Computed values

With DFT (r2SCAN), we obtain for Bi at the Te position (site 2 of 3) in Zn2Cd2SeTe3 in P3m1 (1/12 substitution) a unit-cell parameter a of 4.367 Å, a unit cell dimension c of 14.69 Å, a mean dopant–neighbour distance over the 4 closest atoms of 2.782 Å and a relative change in volume per atom of 0.086 %. With r2SCAN+D3(BJ), we obtain for Pb at the Hf position in CdI2-type HfTe2 (1/9 substitution) a unit-cell parameter a of 4.023 Å, a unit cell dimension c of 6.686 Å, a mean dopant–neighbour distance over the 6 closest atoms of 3.084 Å and a relative change in volume per atom of 1.339 %. With rev-vdW-DF2, we obtain for Ac2GeI2 in R-3m a unit-cell parameter a of 4.634 Å and a unit cell dimension c of 32.90 Å. Calculations on NiPtIr2La6 in R3 with DFT (r2SCAN) yield a unit-cell parameter a of 7.208 Å and a unit cell dimension c of 19.89 Å. Calculations on Ge at the Cu position in Cu2O in Pn-3m (3.12% Ge substitution) with DFT (r2SCAN) yield a unit-cell parameter a of 4.265 Å, a mean dopant–neighbour distance over the 2 closest atoms of 2.132 Å and a relative change in volume per atom of 1.021 %. Calculations on stibioclaudetite (SbAsO3) in P2_1/c with r2SCAN+D3(BJ) yield a unit-cell parameter a of 4.569 Å, a unit-cell parameter b of 13.04 Å and a unit cell dimension c of 6.752 Å. Experiment gives it a = 4.58, b = 13.16 Å (X-ray diffraction, on the paper's own axes). Calculations on Br at the Te position in USbTe in P4/nmm (1/8 substitution) with DFT (PBEsol) yield a unit-cell parameter a of 4.243 Å, a unit cell dimension c of 8.822 Å, a mean dopant–neighbour distance over the 5 closest atoms of 3.120 Å and a relative change in volume per atom of -0.269 %. Calculations on Se at the Te position in a sheet of ZrTe (1/18 substitution) with DFT (r2SCAN) yield a unit-cell parameter a of 3.775 Å, a thickness excluding van der Waals radii of 4.375 Å, a mean dopant–neighbour distance over the 5 closest atoms of 2.777 Å and a relative variation of the area per atom of -0.545 %. With DFT (r2SCAN), we obtain for Sn at the P position in In2SrP2 in R-3m (1/14 substitution) a unit-cell parameter a of 4.176 Å, a unit cell dimension c of 26.75 Å, a mean dopant–neighbour distance over the 3 closest atoms of 2.769 Å and a relative change in volume per atom of 1.866 %. With DFT (r2SCAN), we obtain for Ca substituting for Ba in Ruddlesden-Popper Ba2ZrO4 in I4/mmm (1 in 10) a unit-cell parameter a of 4.182 Å, a unit cell dimension c of 13.37 Å, a mean dopant–neighbour distance over the 9 closest atoms of 2.828 Å and a relative change in volume per atom of -1.398 %. Calculations on In at the Ge position (site 2 of 2) in Ge2Sb4S3Te5 in Cm (1/6 substitution) with r2SCAN+rVV10 yield a unit-cell parameter a of 7.172 Å, a unit-cell parameter b of 4.145 Å, a unit cell dimension c of 26.76 Å, a mean dopant–neighbour distance over the 6 closest atoms of 2.887 Å and a relative change in volume per atom of 1.060 %. With DFT (r2SCAN), we obtain for SnGe3 in R3m a unit-cell parameter a of 4.180 Å, a unit cell dimension c of 20.51 Å, a theoretical density of 5.404 g cm⁻³, an average nearest-neighbor distance of 2.510 Å and a shortest distance between non-H atoms of 2.456 Å. With DFT (r2SCAN), we obtain for InHf2Te4 in P2/m a unit-cell parameter a of 6.948 Å, a unit-cell parameter b of 4.019 Å and a unit cell dimension c of 8.567 Å. With DFT (r2SCAN), we obtain for As at the Sb position (4-fold site) in Cu4Ba2GeSb3 in C222 (1/9 substitution) a unit-cell parameter a of 6.483 Å, a unit-cell parameter b of 6.484 Å, a unit cell dimension c of 10.65 Å, a mean dopant–neighbour distance over the 4 closest atoms of 2.506 Å and a relative change in volume per atom of -1.319 %. With DFT (r2SCAN), we obtain for YPdGe2 in P21/m a unit-cell parameter a of 4.016 Å, a unit-cell parameter b of 4.286 Å and a unit cell dimension c of 9.226 Å. Calculations on Zn at the Al position in AlPtHfLi in F-43m (1/8 substitution) with DFT (PBEsol) yield a unit-cell parameter a of 6.263 Å, a mean dopant–neighbour distance over the 8 closest atoms of 2.714 Å and a relative change in volume per atom of -0.031 %.